Simulation summary

Formula	Space group	Case	measured	Method	Remark	Result
Li$_6$LaYSb$_4$	P2/m, #10	-	-	DFT (PBE)	-	atomic volume 22 Å^3/atom
Au$_6$SnSb	Pmm2, #25	using the Cu$_6$SnSb cell parameters	-	rev-vdW-DF2	-	computed bandgap 0.0 eV
α-quartz SiO2	P3121	-	band gap 9.0 eV (quartz, approximate)	vdW-DF2	-	computed bandgap 5.6 eV
GeSi3O8	P312	-	-	DFT (PBE)	-	atomic volume 17 Å^3/atom
TaWS2Te2	P-6m2	-	-	DFT (PBE)	-	near-Fermi-level density of states (DOS, window half-width ≈ 0.2 eV) 0.596 states/eV per atom
ordered Ge$_{0.75}$Si$_{0.25}$	P$\bar{4}$m2, #115	-	-	DFT (PBE)	-	lowest q = 0 optical phonon frequency ν$_{opt}$ (minus sign if imaginary) 85.28 cm^-1
Pb2TaSnO6	P4/mmm	-	-	MACE-MPA-0 (machine-learned potential)	-	atomic volume 14 Å^3/atom
KBBF (KBe$_2$BO$_3$F$_2$)	-	-	-	r2SCAN meta-GGA	-	hole eff. mass (directional harmonic avg.) 2.525 m0
PtS$_2$ (platinum(IV) sulfide)	P6$_3$mc, #186	-	-	PBE+D3(BJ)	-	bulk elastic modulus 57 GPa
Cd2AsBr	#156	-	-	PBE+D3(BJ)	doubtful: the cell is unstable against strain in DFT	C$_{11}$ 40.77 GPa; C$_{12}$ 55.38 GPa; C$_{13}$ 13.27 GPa; C$_{33}$ 36.01 GPa; C$_{44}$ 3.98 GPa
BaZrO$_2$	R3m, #160	under uniaxial strain of -1% in the [0001] direction	-	rev-vdW-DF2	-	atomic volume 21 Å^3/atom
SnSe$_2$ (tin(IV) selenide)	P6$_2$22, #180	-	SnSe2 (P-3m1): smallest direct gap 1.62 eV (optical measurement)	HSE06 hybrid DFT	-	computed lowest direct bandgap 0.874 eV
Li$_2$PbO$_3$ (lithium metaplumbate)	Cmc2$_1$, #36	-	-	DFT (PBE)	-	electron band mass 0.47 m0
benitoite (BaTiSi$_3$O$_9$)	-	-1% (10$\bar{1}$0) biaxial strain	-	r2SCAN meta-GGA	-	computed lowest direct bandgap 3.786 eV
ScSbSe$_2$Te	-	atomically thin sheet, strained +1% along both in-plane axes	-	rSCAN	doubtful	electron affinity 5.1 eV
InSb (indium(III) antimonide)	-	-	Knoop hardness 2.19 GPa (zincblende, 300 K), longitudinal speed of sound 3.8 km/s, transverse speed of sound 1.91 km/s (293 K), Debye temperature 200 K (calorimetric, limit at 0 K)	rev-vdW-DF2	-	empirically predicted hardness H$_V$ 2.633 GPa; longitudinal wave velocity of the polycrystalline aggregate 3.353 km s⁻¹; isotropic aggregate V$_S$ 1.802 km s⁻¹; Debye temperature from elastic constants 180.5 K